DFT results

Crystal & Symmetry & Method & Remark & Bulk modulus B [GPa] & lab value \\
\hline
orthorhombic Ca$_2$Ni$_4$AlGa$_3$ & C222 & MACE-MPA-0 (machine-learned potential) & - & 75 & - \\
triclinic InGaAsP & P1 & PBEsol & - & 62 & - \\
trigonal BaFeO$_6$I & P312 & PET-OMat-S+D3(BJ) (machine-learned potential) & not the ground state & 86 & - \\
tetragonal Zr$_2$SiGeO$_8$ & I$\bar{4}$m2 & r2SCAN & - & 219 & - \\
orthorhombic Fe$_2$Ni$_3$Pt$_4$ & Fmm2 & PET-OMat-S (machine-learned potential) & - & 158 & - \\
monoclinic Fe$_2$Ir & C2/m & PBEsol & doubtful: it relaxed to a cell whose proportions differ from the given one's by over 8% & 188 & - \\
stishovite (SiO$_2$) & P4$_2$/mnm & rigid-ion Morse (force field) & - & 297 & bulk modulus 313 GPa (rutile type, single crystal, single-crystal XRD compression) \\
VB3 & R-3m & PBEsol & - & 280 & - \\
monoclinic MgBrAt & C2/m & PET-MAD-S 1.6+D3(BJ) (machine-learned potential) & - & 16 & - \\
orthorhombic LiTlSSe & I2$_1$2$_1$2$_1$ & MACE-MPA-0 (machine-learned potential) & - & 27 & - \\
LaCuIn3 & I4mm & PET-OMAD-S (machine-learned potential) & - & 65 & - \\
tetragonal MgZr$_4$Cu & P4/mmm & MACE-MPA-0 (machine-learned potential) & - & 69 & - \\
orthorhombic ZnV$_2$O$_6$ & Amm2 & PBEsol+U & - & 75 & ZnV2O6 (monoclinic ambient phase, C2/m): bulk modulus 129 GPa (300 K, high-pressure synchrotron powder XRD) \\
orthorhombic Li$_2$SiSe$_3$ & Cmc2$_1$ & r2SCAN & - & 32 & - \\
monoclinic ordered In$_{0.5}$Al$_{0.5}$Se & Cc & PET-OMAD-S (machine-learned potential) & - & 24 & - \\
orthorhombic VW$_2$Si$_6$ & Immm & PET-OMat-S (machine-learned potential) & - & 199 & - \\
TaWSiC3 & Cm & PBEsol & - & 232 & - \\
Co2Ag3Cu3 & R-3m & EAM (force field) & - & 130 & - \\
Sc4Zn & I4/mmm & PET-OMat-S (machine-learned potential) & - & 56 & - \\
hexagonal NaFeH$_3$ & P6$_3$/mmc & PET-OMat-S (machine-learned potential) & - & 33 & - \\
Y2RhPd & I4/mmm & PBEsol & - & 110 & - \\
LaPbO2Cl & P21/m & SevenNet-0+D3(BJ) (machine-learned potential) & - & 39 & - \\
tetragonal TaMoWAl & I4/mmm & PBEsol & - & 207 & - \\
monoclinic Y$_4$Fe$_4$InGa & C2/m & HSE06 & - & 86 & - \\